DFT results

- Al2AuPt2Zr3Mg (Amm2, no. 38): DFT-PBEsol (remark: without LO-TO splitting) top zone-centre optical mode 324 cm^-1
- Ge6SiC (P3m1, no. 156), +0.75% (0001) biaxial strain: DFT-PBEsol D(E) averaged from about 0.2 eV below to about 0.2 eV above E_F 0.100 states/eV per atom, energy relative to the unstrained structure 1.267 meV atom⁻¹, average in-plane stress (tensile positive) 1.348 GPa
- CuNaSe (Cmcm, no. 63), under 8 GPa pressure: r2SCAN+D3(BJ)-ATM lowest optical phonon frequency at Γ (imaginary shown as negative) 47.06 cm^-1, average ε_∞ 7.012, directionally averaged long-wavelength refractive index 2.648
- CaCd2GeSi (I4mm): DFT-PBEsol ρλ figure of merit for c-axis transport 9.400 10⁻¹⁶ Ω m²
- In2C3N6 (C2/m, no. 12), uniaxial [100] strain of +3%, laterally clamped: hybrid DFT (HSE06) (remark: without LO-TO splitting) top zone-centre optical mode 2153 cm^-1
- Al2MgO4 spinel, -1.2% uniaxial strain parallel to [111]: HSE06+BSE refractive index at 589 nm including excitonic effects 1.774 [experiment: unstrained Al2MgO4 (spinel, Fd-3m): refractive index = 1.719 (at 589 nm, artificial)]
- Li2RbCsSe2 (P4mm, no. 99): DFT-PBEsol (remark: doubtful: two programs disagree under PBEsol) extraordinary minus ordinary refractive index -0.065
- Si2TeS3 (Cm, no. 8): optPBE-vdW enthalpy of formation -0.55 eV per atom
- Y2EuO4I (P4/mmm, no. 123), in the EuSb2O4I lattice: DFT (r2SCAN) (remark: without LO-TO splitting) top zone-centre optical mode 563 cm^-1
- Cu3AsS4 (P-43m): DFT (LDA) V/N 17.4 A^3/atom [experiment: Cu3AsS4 (Pmn21): volume = 18.27 Å³/atom (diffraction)]
- AlAgMgCaS4 (I-4, no. 82): r2SCAN+D3(BJ) hole effective mass (harmonic mean over directions) 1.837 mₑ, ω_max(Γ) of the simulation cell 434.3 cm^-1, ΔE_mix vs. I-42m Mg2AgAlS4 and I-42m Ca2AgAlS4 -4.527 meV atom⁻¹
- HgPb2S2Se (P-3m1, no. 164): GLLB-SC average electron effective mass 0.24 mₑ
- Ga5N2AsSb2 (Cm, no. 8): SCAN+rVV10 D(E) averaged from about 0.2 eV below to about 0.2 eV above E_F 0.079 states/eV per atom
- WSi (P4/nmm, no. 129), +1% uniaxial strain parallel to [100]: DFT-PBEsol lowest optical phonon frequency at Γ (imaginary shown as negative) 169.9 cm^-1
- In2STe2 (Imm2): DFT-PBEsol compression modulus 22 GPa
- VNb2Ta2N5 (P-6m2, no. 187): HISS D(E) averaged from about 0.2 eV below to about 0.2 eV above E_F 0.027 states/eV per atom